DFT results

Q: What does TASK give for KMgAgTe2 (space group I-4m2)?
A: The calculated electronic band gap is 3.10 eV.

Q: What does LDA give for Zr₂Pt₂GaSb (space group I4̄2d) (1 GPa)?
A: The calculated electronic band gap is 1.07 eV.

Q: What does r2SCAN give for InGa6AlN8 (space group P-42m)?
A: The calculated electronic band gap is 1.97 eV.

Task: estimate the HSE06 result for Mg₂Zr₂Al (space group I4/mmm).
Answer: calculated electronic band gap 0.00 eV

Q: What does HSE06 give for Cs₃Au₂I (space group Immm) (uniaxial strain ε = -3% along [001])?
A: The calculated electronic band gap is 3.27 eV.

Q: What does PBEsol0 give for CsPN2 (space group Fd-3m)?
A: The calculated electronic band gap is 4.99 eV.

Q: What does PBEsol give for Rb₂PdC₂ (space group P3̄m1) (with the lattice vectors of K₂PdC₂)?
A: The calculated electronic band gap is 1.66 eV.
When Rb2PdC2 (P-3m1) is measured, the optical gap is 2.77 eV (at the absorption edge's inflection point, at an unstated temperature, by diffuse reflectance, on a powder).

Q: What does PBEsol give for V₅Ag (space group Cmmm)?
A: The calculated electronic band gap is 0.00 eV.

Task: estimate the GW (G₀W₀@HSE06) result for ordered K₀.₅Na₀.₅CaClBr₂ (space group Amm2).
Answer: calculated electronic band gap 7.23 eV

Q: What does r2SCAN give for potassium tetrachlorozincate (K₂ZnCl₄) (space group I4/mmm) (with the lattice vectors of Rb₂ZnCl₄)?
A: The calculated electronic band gap is 3.85 eV.

Task: estimate the HSE06 result for InMnSn (space group P4/nmm).
Answer: calculated electronic band gap 0.00 eV

Q: What does DSH give for germanium carbide (GeC) (space group P4₂/mnm)?
A: The calculated electronic band gap is 3.23 eV.

Task: estimate the LDA result for Ti₄Mo₃Rh (space group Pmmm).
Answer: calculated electronic band gap 0.00 eV

Task: estimate the HSE06 result for Zn₃S₂Te (space group I4̄m2).
Answer: calculated electronic band gap 2.12 eV

Task: estimate the HSE06 result for ordered Sr₀.₇₅Ca₀.₂₅S (space group P4/mmm).
Answer: calculated electronic band gap 3.44 eV

Q: What does r2SCAN+SOC give for ordered W₀.₂₅Mo₀.₇₅S₁.₅Te₀.₅ (space group P3m1) ((0001) plane strained biaxially by +2.4%) (remark: doubtful: the gap is so narrow that the bands may be crossed or inverted)?
A: The calculated electronic band gap is 0.14 eV.

Q: What does PBEsol give for B2 rhodium aluminide (space group Pm3̄m) (-3% (110) biaxial strain, out-of-plane dimension fixed)?
A: The calculated electronic band gap is 0.00 eV.

Task: estimate the HSE06 result for Sr₂TiPbO₆ (space group Fm3̄m).
Answer: calculated electronic band gap 3.42 eV

Task: estimate the r2SCAN+D3(BJ) result for indium monotelluride (InTe) (space group R3m).
Answer: calculated electronic band gap 0.75 eV
As measured, InTe (tetragonal TlSe-type, I4/mcm) has a band gap of 0.4 eV (77 K, scanning tunnelling spectroscopy).

Task: estimate the HSE06 result for zinc blende ZnS (space group F4̄3m).
Answer: calculated electronic band gap 3.39 eV
Experiment gives it a band gap of 3.68 eV (cubic, 298 K).

Task: estimate the RS-DDH result for K2Rb2SeTe (space group R3m).
Answer: calculated electronic band gap 3.68 eV

Task: estimate the HSE12s+SOC result for Zr2CuAs4 (space group P-4m2).
Answer: calculated electronic band gap 0.00 eV

Task: estimate the r2SCAN0 result for α-zinc pyrovanadate ((001) plane strained biaxially by +3%).
Answer: calculated electronic band gap 5.17 eV

Q: What does LDA (VWN) give for ordered K₀.₅Na₀.₅SnBi (space group P4mm)?
A: The calculated electronic band gap is 0.00 eV.